With PET-MAD-S 1.6 (machine-learned potential), we obtain for Ti6O in P-31m (-2.4% biaxial strain in the (11-20) plane) a volume per atom of 15.0 Å^3/atom. When unstrained Ti6O (P-31m) is measured, the volume is 15.43 Å³/atom (diffraction).

Calculations on AsSb in P63/mmc with MACE-MPA-0 (machine-learned potential) (remark: doubtful: it includes the strain energy of another functional's geometry) yield a ΔE_f of 0.13 eV atom⁻¹.

With r2SCAN, we obtain for orthorhombic Ag4Au3Sr2 in #69 a DOS within ~0.2 eV of E_F of 0.332 states/eV per atom.

Calculations on trigonal Ca3OTe2 in #164 with PBEsol yield a directionally averaged hole effective mass (harmonic mean) of 0.329 mₑ.

With WC, we obtain for cubic PdPtCo6 in #225 a net spin moment of 1.35 μ_B/atom.

With PBEsol+D3(BJ), we obtain for AlGaS2Se in Cmc21 (-0.8% biaxial strain in the (010) plane) a directionally averaged hole effective mass (harmonic mean) of 0.967 mₑ.

Calculations on orthorhombic NaSbTe2 in #38 (P1 atomic arrangement with 50% mixed pairs) with r2SCAN yield an energy per atom referenced to the C2/c atomic arrangement of 8.582 meV atom⁻¹.

With HSE06, we obtain for orthorhombic ordered Ga0.5Al0.5P0.5As0.5 in #25 (at 6 GPa) a computed bandgap of 1.76 eV.

With HSEsol, we obtain for cubic CaAg2Ge in #225 a ν (Hill average) of 0.436.

With SevenNet-l3i5+D3(BJ) (machine-learned potential), we obtain for monoclinic C6HI2N3O6 in #5 a K_0 of 14 GPa.

With r2SCAN+D3(BJ), we obtain for TiSn2S5Se in Cm (remark: doubtful) a directionally averaged hole effective mass (harmonic mean) of 0.418 mₑ.

Calculations on Au4Zn2Al in I4/mmm (+0.8% biaxial strain in the (001) plane) with PBEsol yield a computed bandgap of 0.00 eV.

With HSE06, we obtain for monoclinic Zn4Cd2STe2Se3 in #8 a computed bandgap of 1.80 eV.

Calculations on TaV2C2 in Cmc21 with SevenNet-l3i5 (machine-learned potential) yield a K_0 of 275 GPa.

Calculations on rhombohedral Sn2KAs2 in #166 with r2SCAN yield a DOS within ~0.2 eV of E_F of 0.331 states/eV per atom.

With SCAN, we obtain for orthorhombic SnPb3Se4 in #65 a volume per atom of 28.6 Å^3/atom.